Simulation summary

YTiSbO6 [P312] | r²SCAN | E_f -2.8 eV/atom
Au4ScSr3 [No. 229] | r²SCAN | E_f -0.7 eV/atom
NbFeBa4O8 [No. 65] | HSE | E_f -2.7 eV/atom
Ca5Se4S [No. 71] | r²SCAN | E_f -2.3 eV/atom
RuCa2H6 [No. 225] | r²SCAN | E_f -0.7 eV/atom
ZrTa3C4 [I4/mmm] | r²SCAN | E_f -0.8 eV/atom
popovite (Cu5O10As2) | r²SCAN | E_f -1.0 eV/atom
rock salt ThSe | GGA-PBEsol | E_f -1.6 eV/atom
half-Heusler ScPdSb [F-43m] | r²SCAN+rVV10 | E_f -1.1 eV/atom
ZrAg2Cs2Te4 [No. 21] | HSE06+D3 | E_f -0.9 eV/atom
SnSc3B [No. 221] | r²SCAN | E_f -0.7 eV/atom
filled skutterudite Fe4LaSb12 | r²SCAN | E_f -0.1 eV/atom
Pt3Cr3Ti2 [No. 47] | r²SCAN | E_f -0.6 eV/atom
RuZnLaSrO6 [No. 7] | HSE | E_f -2.2 eV/atom
Mg8V5O16 [P1] | r²SCAN+U | E_f -2.8 eV/atom
Sr2CuSeO6 [C2/m] | HSE | E_f -1.6 eV/atom
AlPd2Y [No. 194] | r²SCAN | E_f -1.0 eV/atom
ZnCd2Se2S [No. 36] | r²SCAN | E_f -0.8 eV/atom
Zn2HgS3 [No. 43] | r²SCAN+rVV10 | E_f -0.7 eV/atom
MnNi2Te3 [No. 11] | r²SCAN | E_f -0.3 eV/atom
CuPN2 [I-42d] | r²SCAN | E_f -0.3 eV/atom
Co5V [No. 65] | r²SCAN | E_f 0.0 eV/atom
Mn3Nb6O11 [P-3m1] | r²SCAN | E_f -2.4 eV/atom
Al2Ag2Te3Se [No. 5] | r²SCAN | E_f -0.5 eV/atom
CuErBaSe3 [No. 63] | HSE | E_f -1.8 eV/atom
AgCaSb [No. 194] | r²SCAN+rVV10 | E_f -0.8 eV/atom
NiCo4Zr5 [No. 123] | r²SCAN | E_f -0.3 eV/atom
NiTaP [No. 62] | r²SCAN | E_f -0.8 eV/atom
TiNi [I4/mmm] | r²SCAN | E_f -0.4 eV/atom [expt.: TiNi (Pm-3m): formation enthalpy = -62.19 kJ/mol, or -0.3223 eV/atom (solution calorimetry in liquid Al)]
pyrite-type ZnSe2 [Pa-3] | r²SCAN | E_f -0.4 eV/atom
Nb2Mg2O7 [No. 14] | r²SCAN | E_f -3.0 eV/atom
VNiAs [Pnma] | r²SCAN+rVV10 | E_f -0.5 eV/atom